DFT results

Crystal, Symmetry, Case, experiment, Functional, Result
WMoS₂Se₂, P6̄m2, -1.5% biaxial strain in the (0001) plane, -, PBE+D3(BJ), volume per atom 18.1 Å³ per atom
AuAg2NiIn, R3m, -, -, DFT (PBEsol), electronic DOS in a window of about ±0.2 eV centered on the Fermi energy 0.433 states/eV per atom
Al4SbAs2P, P-42m, -, -, HSE06@PBE, computed E_g^dir 1.245 eV
Ru₂N, I4₁/amd, -, -, rev-vdW-DF2, electronic DOS in a window of about ±0.2 eV centered on the Fermi energy 1.196 states/eV per atom
low quartz (silica), -, -2% uniaxial strain along [0001], unstrained SiO2 (P3221): volume = 12.55 Å³/atom (diffraction), non-SCC DFTB (tight binding), volume per atom 12.1 Å³ per atom
Ge₃HfSn₂S₉, Cmmm, -, -, PET-OMat-S (machine-learned potential), volume per atom 26.0 Å³ per atom
WMo₃Se₁₂, -, atomically thin sheet, -, DFT (PBEsol), formation energy from the elements 0.02 eV per atom
NaCl-type lanthanum monosulfide, -, "+2% biaxial strain in the (001) plane, other dimensions held", -, DFT (PBE), frequency of the lowest Γ-point optical mode (negative values denote imaginary frequencies) 225.9 cm⁻¹